Calculated properties

According to HSE06@PBE, monoclinic rubidium fluorosulfite (space group P2_1/m, no. 11) (-1% equibiaxial strain in (001)) has a calculated band gap E_g of 5.71 eV. According to HSE06@PBE, Janus SnSSe (space group P3m1, no. 156) has a calculated band gap E_g of 1.40 eV. When SnSSe (alloy, P-3m1) is measured, the band gap is 1.59 eV (nanostructure, diffuse reflectance). According to PBE+D3(BJ), orthorhombic In3Sn2 intermetallic (space group Fmmm, no. 69) has a calculated band gap E_g of 0.00 eV. According to WC, hexagonal rubidium oxide (RbO) (space group P-62m, no. 189) has a calculated band gap E_g of 2.02 eV. At the DFT (LDA) level, BaSrHf2O6 (space group Fm-3m) shows a calculated band gap E_g of 3.59 eV. At the DFT-HSE06 level, rhombohedral Mg2AsI (space group R3m, no. 160) shows a calculated band gap E_g of 1.47 eV. At the B3LYP level, cubic potassium bismuthide (space group Fm-3m, no. 225) shows a calculated band gap E_g of 1.18 eV. According to DFT-PBE, wurtzite AlN (space group P63mc) has a calculated band gap E_g of 4.18 eV. Measurements on it find a band gap of 6.23 eV (300 K). At the HSE06@PBE level, trigonal cadmium zinc telluride (CdZn2Te3) (space group P3m1, no. 156) (+2% strain along [1-100], no Poisson relaxation) shows a calculated band gap E_g of 1.37 eV. According to DFT-PBEsol, cubic FeBiO3 has a calculated band gap E_g of 0.00 eV. According to PBE+D3(BJ), monoclinic AlB2N3 (space group Cm, no. 8) has a calculated band gap E_g of 1.61 eV. According to DFT-PBE, tetragonal niobium arsenide (space group I4_1md, no. 109) (+3% (100) biaxial strain, out-of-plane dimension fixed) has a calculated band gap E_g of 0.00 eV. Measurements on unstrained NbAs (I41md) find a band gap of 0 eV (metallic, no gap). At the DFT-PBE level, CaPbGe2O6 (space group P4/mmm) (on the lattice of SrPbGe2O6) shows a calculated band gap E_g of 0.00 eV. At the PBE0@PBE level, rhombohedral thallium lutetium oxide (TlLuO2) (space group R-3m, no. 166) shows a calculated band gap E_g of 2.86 eV. At the DFT-PBEsol level, titanium dioxide-II (+1.2% equibiaxial strain in (010)) shows a calculated band gap E_g of 2.48 eV. In the lab, TiO2 (Pbcn) shows a band gap of 3.18 eV (powder, nanostructure, valence-loss EELS and UV-VIS diffuse reflectance). At the r2SCAN0 level, orthorhombic Pb2MgSSe2 (space group Immm, no. 71) shows a calculated band gap E_g of 2.02 eV. At the DFT-PBE level, hexagonal BeIn2P2S (space group P-6m2, no. 187) (lattice fixed to that of BeLu2P2S) (remark: doubtful: the gap is so narrow that the bands may be crossed or inverted) shows a calculated band gap E_g of 0.02 eV. According to DFT-PBE, MgZn2O3 (space group Cmc21) (-0.8% uniaxial strain along [010]) has a calculated band gap E_g of 1.37 eV. As measured, MgZn2O3 (alloy, P63mc) has a band gap of 3.99 eV (film, optical transmission). At the SCAN level, an isolated sheet of ordered PbS0.5Se0.5 shows a calculated band gap E_g of 1.49 eV. At the DFT (LDA) level, monoclinic zinc metasilicate (space group C2/m, no. 12) ([010] axis strained uniaxially by +3%) shows a calculated band gap E_g of 2.56 eV. According to HSE06@PBE, rocksalt magnesium telluride (+0.5% equibiaxial strain in (001)) has a calculated band gap E_g of 1.05 eV. In the lab, unstrained MgTe (phase not stated) shows a band gap of 3.49 eV. At the PBEsol+D3(BJ) level, trigonal ordered In0.25Ga0.75S (space group P3m1, no. 156) shows a calculated band gap E_g of 1.14 eV. According to PBE+D3, rocksalt calcium sulfide (space group Fm-3m, no. 225) has a calculated band gap E_g of 2.57 eV. Measurements on it find a band gap of 4.41 eV. According to DFT-PBE, LaYAl2O6 (space group I-42m) (+1.6% uniaxial strain along [100]) has a calculated band gap E_g of 3.72 eV. According to HSE06@PBE, trigonal GaAl2PAs2 (space group P3m1, no. 156) (+2.25% equibiaxial strain in (0001)) has a calculated band gap E_g of 1.40 eV. According to GW (G0W0@PBE), zincblende aluminum phosphide (space group F-43m, no. 216) (+3% equibiaxial strain in (111)) has a calculated band gap E_g of 2.11 eV. As measured, unstrained AlP (F-43m) has a band gap of 2.45 eV (300 K). At the DFT-PBE level, tetragonal ordered Na0.5Li0.5Cl (space group P4/mmm, no. 123) shows a calculated band gap E_g of 5.43 eV. At the RPBE+SOC level, tetragonal ordered Sc0.5In0.5N (space group P4/mmm, no. 123) shows a calculated band gap E_g of 0.28 eV. At the TPSS level, an isolated sheet of ordered W0.5Mo0.5S2 (in-plane ε_xx = ε_yy = -0.75%) shows a calculated band gap E_g of 1.80 eV. According to rev-vdW-DF2, tetragonal ordered Zr0.25Ti0.75Se2 (space group P-4m2, no. 115) (+2% equibiaxial strain in (100)) has a calculated band gap E_g of 0.00 eV. According to DFT-HSE06, orthorhombic In4GaP2As3 (space group Imm2, no. 44) (+3% equibiaxial strain in (100)) (remark: doubtful: the step to a band edge, which was taken from another method's bands, may not hold here) has a calculated band gap E_g of 0.00 eV. At the DFT (LDA) level, tetragonal ordered Mg0.5Zn0.5F2 (space group I4_1/amd, no. 141) shows a calculated band gap E_g of 4.76 eV.